Computed values

2H-Si0.5Ge0.5
functional: PBEsol
G_VRH: 55.95 GPa
Young's modulus (Voigt–Reuss–Hill average): 136.7 GPa
ΔE relative to P3m1: 6.15 meV atom⁻¹

rock-salt PbSe (space group Fm-3m)
functional: LDA
G_VRH: 31.90 GPa
Young's modulus (Voigt–Reuss–Hill average): 80.83 GPa
c11: 153.0 GPa
c12: 10.23 GPa
c44: 17.33 GPa
ν_H: 0.267
measured: shear modulus = 25.4 GPa, Young's modulus = 65.2 GPa (rock salt, ultrasonic sound velocity), C11 = 124 GPa (cubic), C12 = 19.8 GPa (rock salt, 195.8 K), C44 = 16 GPa (cubic), Poisson's ratio = 0.28

Bi2Te3 (space group R-3m)
functional: PBE+D3(BJ)
G_VRH: 23.27 GPa
Young's modulus (Voigt–Reuss–Hill average): 57.77 GPa
c11: 74.57 GPa
c12: 18.06 GPa
c13: 26.48 GPa
measured: shear modulus = 18 GPa (polycrystal, 300 K, resonant ultrasound), Young's modulus = 32.4 GPa (single crystal, bulk, nanoindentation), C11 = 68.5 GPa (280 K, ultrasound), C12 = 21.77 GPa (single crystal, 300 K), C13 = 27.04 GPa (single crystal, 300 K, sound velocity)

wurtzite InAs (space group P63mc)
functional: PET-MAD-S 1.6 (machine-learned potential)
G_VRH: 26.85 GPa
Young's modulus (Voigt–Reuss–Hill average): 69.51 GPa
c11: 94.28 GPa
c12: 41.68 GPa
c13: 30.85 GPa
c33: 111.7 GPa
measured: InAs (F-43m): shear modulus = 29.5 GPa (isotropic average of measured elastic constants), Young's modulus = 74 GPa

ordered Ba0.5Sr0.5Hf0.5Ti0.5O3 (space group P4/nmm)
functional: SevenNet-l3i5 (machine-learned potential)
G_VRH: 99.07 GPa
Young's modulus (Voigt–Reuss–Hill average): 246.9 GPa
maximum phonon frequency at Γ (simulation cell): 851.0 cm-1
relative energy vs. F-43m ordering: 6.799 meV atom⁻¹

Cd3Ga2O6 (space group R3m)
functional: SevenNet-0 (machine-learned potential)
G_VRH: 15.21 GPa
Young's modulus (Voigt–Reuss–Hill average): 43.74 GPa
c11: 125.1 GPa
c12: 110.9 GPa
c13: 96.24 GPa
c33: 217.9 GPa

TaRuN (space group P4/nmm)
functional: PET-OMat-S (machine-learned potential)
G_VRH: 161.3 GPa
Young's modulus (Voigt–Reuss–Hill average): 407.0 GPa
c11: 493.2 GPa
c12: 244.8 GPa
c13: 158.9 GPa
c33: 465.8 GPa

Bi3Te2Se (space group P3m1)
functional: GFN1-xTB (tight binding)
G_VRH: 18.98 GPa
Young's modulus (Voigt–Reuss–Hill average): 51.74 GPa
c11: 90.38 GPa
c12: 44.23 GPa
c13: 55.26 GPa
c33: 77.30 GPa

CdCl2-type CoCl2 (space group R-3m)
functional: rVV10
G_VRH: 12.29 GPa
Young's modulus (Voigt–Reuss–Hill average): 32.33 GPa
c11: 70.48 GPa
c12: 30.66 GPa
c13: 12.59 GPa
c33: 34.26 GPa

ordered GaP0.25As0.5Sb0.25 (space group P3m1)
functional: GFN1-xTB (tight binding)
G_VRH: 26.70 GPa
Young's modulus (Voigt–Reuss–Hill average): 69.57 GPa
c11: 95.03 GPa
c12: 45.55 GPa
c13: 30.88 GPa
c33: 125.1 GPa

ordered Si0.5Sn0.5 (space group P6_3mc)
functional: PBEsol
G_VRH: 38.42 GPa
Young's modulus (Voigt–Reuss–Hill average): 95.45 GPa
c11: 119.2 GPa
c12: 38.16 GPa
c13: 26.09 GPa
c33: 136.3 GPa

ordered In0.25Ga0.375Sc0.375N (space group Pm)
functional: PET-OMAD-S (machine-learned potential)
G_VRH: 50.91 GPa
Young's modulus (Voigt–Reuss–Hill average): 136.8 GPa
ν_H: 0.343
aggregate compressional wave velocity V_P: 6.328 km s⁻¹
v_t (polycrystal): 3.091 km s⁻¹
Debye temperature from elastic constants: 435.7 K

Na2BiPO6 (space group R-3)
functional: MACE-MPA-0 (machine-learned potential)
G_VRH: 34.72 GPa
Young's modulus (Voigt–Reuss–Hill average): 90.38 GPa
ν_H: 0.301
aggregate compressional wave velocity V_P: 4.728 km s⁻¹
v_t (polycrystal): 2.521 km s⁻¹
Debye temperature from elastic constants: 370.3 K

Hf2SnSe6 (space group P-3m1)
functional: PBE+D3(BJ)
G_VRH: 23.46 GPa
Young's modulus (Voigt–Reuss–Hill average): 57.60 GPa
c11: 114.7 GPa
c12: 24.86 GPa
c13: 10.33 GPa

Fe7Pt4Ni3 (space group Pm)
functional: EAM (force field)
G_VRH: 42.54 GPa
Young's modulus (Voigt–Reuss–Hill average): 117.8 GPa
ν_H: 0.385
aggregate compressional wave velocity V_P: 4.125 km s⁻¹
v_t (polycrystal): 1.784 km s⁻¹
Debye temperature from elastic constants: 262.4 K

MnFe2Pt3 (space group P2/m)
functional: PET-OMat-S (machine-learned potential)
G_VRH: 78.37 GPa
Young's modulus (Voigt–Reuss–Hill average): 205.1 GPa
ν_H: 0.308
aggregate compressional wave velocity V_P: 4.407 km s⁻¹
v_t (polycrystal): 2.321 km s⁻¹
Debye temperature from elastic constants: 318.3 K

Au3Ag3Sn2 (space group P-6m2)
functional: MACE-MPA-0 (machine-learned potential)
G_VRH: 11.82 GPa
Young's modulus (Voigt–Reuss–Hill average): 33.68 GPa
c11: 85.94 GPa
c12: 67.21 GPa
c13: 67.79 GPa
c33: 95.68 GPa

ordered RuNiSi0.5Ge0.5 (space group P3m1)
functional: PET-OMat-S (machine-learned potential)
G_VRH: 57.74 GPa
Young's modulus (Voigt–Reuss–Hill average): 159.0 GPa
c11: 337.1 GPa
c12: 191.8 GPa
c13: 142.1 GPa
c33: 318.8 GPa

GaIn5N6 (space group P-6m2)
functional: PET-OMat-S (machine-learned potential)
G_VRH: 54.83 GPa
Young's modulus (Voigt–Reuss–Hill average): 143.8 GPa
c11: 209.1 GPa
c12: 124.4 GPa
c13: 85.75 GPa
c33: 158.8 GPa

Hf3Zr4Pb (space group Pmm2)
functional: MACE-MPA-0 (machine-learned potential)
G_VRH: 36.99 GPa
Young's modulus (Voigt–Reuss–Hill average): 98.88 GPa

PtPdCo2 (space group Pmmm)
functional: EAM (force field)
G_VRH: 66.18 GPa
Young's modulus (Voigt–Reuss–Hill average): 180.6 GPa
ν_H: 0.365
aggregate compressional wave velocity V_P: 4.809 km s⁻¹
v_t (polycrystal): 2.220 km s⁻¹
Debye temperature from elastic constants: 316.9 K

ReSTe (space group F-43m)
functional: PET-MAD-S 1.6 (machine-learned potential)
G_VRH: 41.47 GPa
Young's modulus (Voigt–Reuss–Hill average): 105.8 GPa
c11: 122.9 GPa
c12: 56.51 GPa
c44: 48.14 GPa
ν_H: 0.276

AgCu5Al6 (space group Pmmm)
functional: MACE-MPA-0 (machine-learned potential)
G_VRH: 24.27 GPa
Young's modulus (Voigt–Reuss–Hill average): 67.69 GPa
ν_H: 0.394
aggregate compressional wave velocity V_P: 4.888 km s⁻¹
v_t (polycrystal): 2.042 km s⁻¹
Debye temperature from elastic constants: 285.6 K

ZrVSe4 (space group Pc)
functional: SevenNet-l3i5 (machine-learned potential)
remark: doubtful: it relaxed to a cell whose proportions differ from the given one's by over 8%
G_VRH: 21.91 GPa
Young's modulus (Voigt–Reuss–Hill average): 57.98 GPa
ν_H: 0.323
aggregate compressional wave velocity V_P: 3.762 km s⁻¹
v_t (polycrystal): 1.922 km s⁻¹
Debye temperature from elastic constants: 231.0 K